Task: estimate the optPBE-vdW result for Pt5SnSb in P4/mmm.
Answer: DOS within ~0.2 eV of E_F 0.472 states/eV per atom

Q: What does DFT (PBEsol) give for ReFeRhGe in F-43m, #216?
A: The atomic volume is 13.4 A^3/atom.

Q: What does DFT (r2SCAN) give for PuRu in Pm-3m (+0.8% uniaxial strain along [110]) (remark: doubtful)?
A: The magnetic moment per atom is 2.13 Bohr magnetons per atom.

Task: estimate the DFT (PBEsol) result for Zn2Ga2N2SO in Pm, #6.
Answer: bulk modulus B_0 133 GPa

Task: estimate the DFT (PBEsol) result for HfMn3Ga8 in P3m1, #156 (external pressure of 3 GPa).
Answer: atomic volume 15.2 A^3/atom

Q: What does DFT (r2SCAN) give for Ta2O5 (ditantalum pentoxide) in C2/m, #12 (ε_biax = -0.75% in the (010) plane) (remark: doubtful: it relaxed to a cell whose proportions differ from the given one's by over 8%)?
A: The average electron effective mass is 0.74 m_0.

Q: What does AM05 give for Ni5Sn in R32 (spins alternating (10-10) planes)?
A: The DOS within ~0.4 eV of E_F is 1.521 states/eV per atom and the largest local spin magnetic moment μ_spin is 0.000 μB.

Q: What does PET-MAD-S 1.6 (machine-learned potential) give for Mg3BN3 (magnesium boronitride) in P4/mmm, #123?
A: The bulk modulus B_0 is 118 GPa.

Q: What does DFT (PBEsol) give for TiRuAl in Amm2, #38?
A: The atomic volume is 15.2 A^3/atom.

Task: estimate the optPBE-vdW result for Ni6In2BiSb in P-6m2, #187.
Answer: DOS within ~0.2 eV of E_F 0.663 states/eV per atom

Q: What does DD-RSH-CAM give for InPO4 in P6222?
A: The calculated minimum direct energy gap is 8.264 eV.

Q: What does DFT-LDA give for Br (elemental bromine) in Cmce, #64 (external pressure of 4 GPa)?
A: The atomic volume is 23.9 A^3/atom.
As measured, Br (Cmce) at ambient pressure has a volume of 32.57 Å³/atom (123 K, diffraction).